Computed values

compound  space group  case  method  remark  result  expt.
Ni₅Cd  P4/mmm  -  DFT (LDA)  -  magnetic moment per atom 0.40 Bohr magnetons per atom  -
ordered KLi₂P₀.₅Sb₀.₅  Pmm2  -  PBEsol+D4  doubtful  static dielectric constant ε0 11.4  -
ordered Hf₀.₅Zr₀.₂₅Ti₀.₂₅N  Cmmm  -  PET-MAD-S 1.6 (machine-learned potential)  -  E_form -1.94 eV per atom  -
ordered Mg₀.₆Zn₀.₂Cd₀.₂  Imm2  -  DFT-HSE06  -  V/N 21.3 Å³ per atom  -
rocksalt MgSe  -  uniaxial strain ε = -4.5% along [111]  DFT-PBEsol  -  static dielectric constant ε0 16.1  -
ordered Lu₂Si₁.₅Ge₀.₅O₇  Pm  -  MACE-MPA-0 (machine-learned potential)  without LO-TO splitting  highest optical phonon frequency at Γ 999 cm-1  -
ordered Cd₀.₆Zn₀.₄Te  I-4m2  -  DFT-r2SCAN  -  ρ_calc 5.655 g cm⁻³; average nearest-neighbor distance ⟨dNN⟩ 2.735 angstrom; unit cell dimension a 4.500 angstrom; unit-cell parameter c 32.08 angstrom; mean distance between the cadmium site and the 4 closest atoms 2.824 angstrom  -
MoAs₂  C2/m  -  DFT-PBEsol  -  V/N 16.6 Å³ per atom  MoAs2 (C2): volume 16.77 Å³/atom (diffraction)